Computed values

compound	symmetry	system	functional	remark	result	expt.
tetragonal Pb2BiTaO6	P4/mmm	-	DFT (LDA)	-	DOS within ~0.2 eV of EF 0.181 states/eV per atom	-
rhombohedral CsLiTaNbO6	R3m	-	DFT (LDA)	-	me* 0.84 m₀	-
triclinic NaCrMn3O8	P-1	-	PET-OMat-S (machine-learned potential)	-	mean atomic volume 13.2 Å³/atom	-
rhombohedral CrVO3	R3c	-	DFT (PBEsol)	-	DOS within ~0.2 eV of EF 0.446 states/eV per atom; spin polarisation of the electronic states near the Fermi level -99.99 %; maximum local spin moment 1.941 μ_B	-
rutile SnO2	P42/mnm	-	r²SCAN+D3(BJ)	doubtful: it includes the strain energy of another functional's geometry	formation energy per atom -1.99 eV atom⁻¹	formation enthalpy -138.8 kcal/mol (rutile)
Ga3AlN4	P3m1	+1.6% uniaxial strain along [0001]	LAK	-	theoretical band gap Eg 2.85 eV	Ga3AlN4 (alloy, P63mc): band gap 3.95 eV (film, 106 nm, 300 K, spectroscopic ellipsometry)
HfSSe	P3m1	-1.2% biaxial strain in the (0001) plane	hybrid DFT (HSE06)	-	theoretical band gap Eg 1.04 eV	-
trigonal InAlP2	P3m1	(11-20) biaxial strain, ε = +2%	GFN1-xTB (tight binding)	-	mean atomic volume 24.4 Å³/atom	-
triclinic HfWGeSiO8	P-1	-	PET-MAD-S 1.6 (machine-learned potential)	-	wavenumber of the lowest-lying optical phonon at the Brillouin zone centre (negative if imaginary) 119.3 cm^-1	-
rhombohedral Ga2Al3PSb4	R3m	(0001) biaxial strain, ε = +2%	DFT (r2SCAN)	-	strain-induced change in total energy 8.547 meV atom⁻¹; average in-plane normal stress (+ tensile, − compressive) 2.461 GPa	-
trigonal MgSiN2	P3m1	(0001) biaxial strain, ε = +1.5%	DFT (PBE)	-	strain-induced change in total energy 5.332 meV atom⁻¹; average in-plane normal stress (+ tensile, − compressive) 5.063 GPa	-
tetragonal SiPb	I-4m2	-	DFT (PBE)	-	mean atomic volume 25.2 Å³/atom	-
ScInN2	R-3m	+1% biaxial strain in the (0001) plane	DFT (PBEsol)	-	theoretical band gap Eg 1.03 eV	-
monoclinic TaVO5	Pm	-	DFT (PBE)	-	ρ_calc 5.728 g/cm³; ⟨dNN⟩ 1.830 Å; a 3.839 Å; lattice parameter b 3.679 Å; c lattice constant 6.519 Å; ∠(a, c) of the conventional cell 100.9 °	-
hexagonal FePt	P-6m2	-	PW91	-	net magnetization 1.60 μB/atom	FePt (P4/mmm): saturation moment per atom 1.7 μB (magnetization)
YAl3O6	R3	-	hybrid DFT (HSE06)	-	theoretical band gap Eg 6.81 eV	-
ZrTiSi2	Pmmm	-	PET-OMat-S (machine-learned potential)	-	mean atomic volume 16.5 Å³/atom	-
orthorhombic CdZn3S2Te2	Cmm2	(010) biaxial strain, ε = -2%	DFT (r2SCAN)	-	a 8.115 Å; lattice parameter b 8.511 Å; c lattice constant 5.715 Å; ρ_calc 5.283 g/cm³; ⟨dNN⟩ 2.455 Å; shortest bond length from Cd to its first coordination sphere 2.559 Å	-
rhombohedral In2Al3P2As3	R3m	(11-20) biaxial strain, ε = -1%	DFT (PBEsol)	-	me* 0.36 m₀	-
tetragonal LiAgSe	P4/nmm	(001) biaxial strain, ε = +1%	DFT (PBE)	-	theoretical band gap Eg 0.34 eV	-
tetragonal Ba2RuPbO6	P4/mmm	-	DFT (PBEsol)	-	formation energy per atom -1.78 eV atom⁻¹	-
NbWMo2Si8	I-4m2	-	SCAN	doubtful: it includes the strain energy of another functional's geometry	formation energy per atom -0.39 eV atom⁻¹	-
orthorhombic Ga3AsSb2	Imm2	-	RPBE	-	wavenumber of the lowest-lying optical phonon at the Brillouin zone centre (negative if imaginary) 58.22 cm^-1	-
Hg2SeTe	P-4m2	-	HSEsol	-	theoretical band gap Eg 0.00 eV	-